1. Ga3La4Rh (Pmm2, orthorhombic): DFT-r2SCAN (remark: metallic, and in good metals electrons carry most of the heat) Pugh's ratio B/G 3.06, longitudinal acoustic velocity 3.46 km s⁻¹, sound velocity vT (shear mode) 1.65 km s⁻¹, mean sound speed 1.86 km s⁻¹, ΘD 185 K, glass limit of κ_lat 0.42 W/m-K
2. YbNiAl2 (Cmcm): DFT-r2SCAN (remark: metallic, and in good metals electrons carry most of the heat) Pugh's ratio B/G 1.55, longitudinal acoustic velocity 4.66 km s⁻¹, sound velocity vT (shear mode) 2.75 km s⁻¹, mean sound speed 3.04 km s⁻¹, ΘD 349 K, glass limit of κ_lat 0.84 W/m-K
3. Ca2AgRh3O8 (R3m): DFT-r2SCAN Pugh's ratio B/G 3.89, longitudinal acoustic velocity 5.72 km s⁻¹, sound velocity vT (shear mode) 2.51 km s⁻¹, mean sound speed 2.83 km s⁻¹, ΘD 359 K, glass limit of κ_lat 1.1 W/m-K
4. V2IrC (P63/mmc): DFT-r2SCAN (remark: metallic, and in good metals electrons carry most of the heat) Pugh's ratio B/G 1.83, longitudinal acoustic velocity 6.73 km s⁻¹, sound velocity vT (shear mode) 3.78 km s⁻¹, mean sound speed 4.21 km s⁻¹, ΘD 557 K, glass limit of κ_lat 1.6 W/m-K
5. Cu2ScTe4Y (P2/m, monoclinic): r²SCAN+rVV10 Pugh's ratio B/G 1.95, longitudinal acoustic velocity 3.75 km s⁻¹, sound velocity vT (shear mode) 2.07 km s⁻¹, mean sound speed 2.31 km s⁻¹, ΘD 230 K, glass limit of κ_lat 0.49 W/m-K
6. NaO6Pr2Ru (P21/c, monoclinic): DFT-r2SCAN Pugh's ratio B/G 2.06, longitudinal acoustic velocity 5.65 km s⁻¹, sound velocity vT (shear mode) 3.06 km s⁻¹, mean sound speed 3.42 km s⁻¹, ΘD 432 K, glass limit of κ_lat 1.2 W/m-K
7. FeRu2Ir9 (P4/mmm): DFT-r2SCAN (remark: metallic, and in good metals electrons carry most of the heat) Pugh's ratio B/G 1.57, longitudinal acoustic velocity 5.69 km s⁻¹, sound velocity vT (shear mode) 3.34 km s⁻¹, mean sound speed 3.70 km s⁻¹, ΘD 458 K, glass limit of κ_lat 1.2 W/m-K
8. ordered W0.5Mo0.5TeSe (P-3m1, trigonal): r²SCAN+rVV10 Pugh's ratio B/G 1.35, longitudinal acoustic velocity 3.30 km s⁻¹, sound velocity vT (shear mode) 2.02 km s⁻¹, mean sound speed 2.23 km s⁻¹, ΘD 233 K, glass limit of κ_lat 0.50 W/m-K
9. PtRh5W2 (Amm2, orthorhombic): DFT-r2SCAN (remark: metallic, and in good metals electrons carry most of the heat) Pugh's ratio B/G 2.32, longitudinal acoustic velocity 5.58 km s⁻¹, sound velocity vT (shear mode) 2.92 km s⁻¹, mean sound speed 3.27 km s⁻¹, ΘD 401 K, glass limit of κ_lat 1.1 W/m-K
10. magnesium orthosilicate (I-42d, tetragonal): DFT-r2SCAN Pugh's ratio B/G 1.47, longitudinal acoustic velocity 6.13 km s⁻¹, sound velocity vT (shear mode) 3.66 km s⁻¹, mean sound speed 4.05 km s⁻¹, ΘD 541 K, glass limit of κ_lat 1.5 W/m-K; vs experiment: Mg2SiO4 (Pnma): longitudinal speed of sound 8.58 km/s (298 K), mean speed of sound 5.553 km/s (measured elastic constants); Mg2SiO4 (olivine, Pnma): transverse speed of sound 5.018 km/s (single crystal, 298 K, Hill average of single-crystal constants, resonance), Debye temperature 760.2 K (single crystal, 298 K, from elastic constants, Hill average of single-crystal constants, resonance)
11. β-Al2Ca3N4: DFT-r2SCAN Pugh's ratio B/G 1.59, longitudinal acoustic velocity 8.32 km s⁻¹, sound velocity vT (shear mode) 4.86 km s⁻¹, mean sound speed 5.39 km s⁻¹, ΘD 678 K, glass limit of κ_lat 1.8 W/m-K
12. CoCuSc3 (Fmmm, orthorhombic): DFT-r2SCAN (remark: metallic, and in good metals electrons carry most of the heat) Pugh's ratio B/G 3.54, longitudinal acoustic velocity 4.87 km s⁻¹, sound velocity vT (shear mode) 2.20 km s⁻¹, mean sound speed 2.49 km s⁻¹, ΘD 283 K, glass limit of κ_lat 0.75 W/m-K
13. As4Si3 (P-43m, cubic): DFT-r2SCAN Pugh's ratio B/G 1.42, longitudinal acoustic velocity 5.50 km s⁻¹, sound velocity vT (shear mode) 3.32 km s⁻¹, mean sound speed 3.67 km s⁻¹, ΘD 392 K, glass limit of κ_lat 0.87 W/m-K
14. BaCrF8Sr2 (P-1, triclinic): r²SCAN+U Pugh's ratio B/G 1.97, longitudinal acoustic velocity 4.38 km s⁻¹, sound velocity vT (shear mode) 2.41 km s⁻¹, mean sound speed 2.68 km s⁻¹, ΘD 314 K, glass limit of κ_lat 0.79 W/m-K
15. CuY2 (Pnma, orthorhombic): DFT-r2SCAN (remark: metallic, and in good metals electrons carry most of the heat) Pugh's ratio B/G 2.56, longitudinal acoustic velocity 3.99 km s⁻¹, sound velocity vT (shear mode) 2.02 km s⁻¹, mean sound speed 2.27 km s⁻¹, ΘD 231 K, glass limit of κ_lat 0.53 W/m-K
16. Al4PtY (Cmcm, orthorhombic): DFT-r2SCAN (remark: metallic, and in good metals electrons carry most of the heat) Pugh's ratio B/G 1.77, longitudinal acoustic velocity 5.53 km s⁻¹, sound velocity vT (shear mode) 3.14 km s⁻¹, mean sound speed 3.49 km s⁻¹, ΘD 394 K, glass limit of κ_lat 0.95 W/m-K
17. Cu5Zn3 (Cmmm, orthorhombic): DFT-r2SCAN (remark: metallic, and in good metals electrons carry most of the heat) Pugh's ratio B/G 3.49, longitudinal acoustic velocity 4.71 km s⁻¹, sound velocity vT (shear mode) 2.14 km s⁻¹, mean sound speed 2.42 km s⁻¹, ΘD 313 K, glass limit of κ_lat 0.95 W/m-K
18. Ca5Zn4Ga (P4/mmm): DFT-r2SCAN (remark: metallic, and in good metals electrons carry most of the heat) Pugh's ratio B/G 1.53, longitudinal acoustic velocity 4.41 km s⁻¹, sound velocity vT (shear mode) 2.61 km s⁻¹, mean sound speed 2.89 km s⁻¹, ΘD 297 K, glass limit of κ_lat 0.64 W/m-K
19. CoF8Y2 (C2/m, monoclinic): r²SCAN+U Pugh's ratio B/G 2.38, longitudinal acoustic velocity 5.59 km s⁻¹, sound velocity vT (shear mode) 2.90 km s⁻¹, mean sound speed 3.24 km s⁻¹, ΘD 409 K, glass limit of κ_lat 1.1 W/m-K
20. La3O6V (Cmc21, orthorhombic): r²SCAN+U Pugh's ratio B/G 2.67, longitudinal acoustic velocity 5.55 km s⁻¹, sound velocity vT (shear mode) 2.77 km s⁻¹, mean sound speed 3.11 km s⁻¹, ΘD 367 K, glass limit of κ_lat 0.97 W/m-K
21. La3PdPtRhSn3 (P-6, hexagonal): DFT-r2SCAN (remark: metallic, and in good metals electrons carry most of the heat) Pugh's ratio B/G 2.15, longitudinal acoustic velocity 4.12 km s⁻¹, sound velocity vT (shear mode) 2.21 km s⁻¹, mean sound speed 2.47 km s⁻¹, ΘD 256 K, glass limit of κ_lat 0.58 W/m-K
22. ordered CaIn0.75Al0.25 (P4/mmm, tetragonal): DFT-r2SCAN (remark: metallic, and in good metals electrons carry most of the heat) Pugh's ratio B/G 1.66, longitudinal acoustic velocity 4.15 km s⁻¹, sound velocity vT (shear mode) 2.40 km s⁻¹, mean sound speed 2.66 km s⁻¹, ΘD 262 K, glass limit of κ_lat 0.54 W/m-K
23. ordered Hf0.8Ti0.2Zn (P4/mmm, tetragonal): DFT-r2SCAN (remark: metallic, and in good metals electrons carry most of the heat) Pugh's ratio B/G 2.25, longitudinal acoustic velocity 4.32 km s⁻¹, sound velocity vT (shear mode) 2.28 km s⁻¹, mean sound speed 2.55 km s⁻¹, ΘD 294 K, glass limit of κ_lat 0.74 W/m-K
24. NaNb3Cl8 (R-3m): DFT-r2SCAN Pugh's ratio B/G 1.75, longitudinal acoustic velocity 3.65 km s⁻¹, sound velocity vT (shear mode) 2.08 km s⁻¹, mean sound speed 2.31 km s⁻¹, ΘD 240 K, glass limit of κ_lat 0.53 W/m-K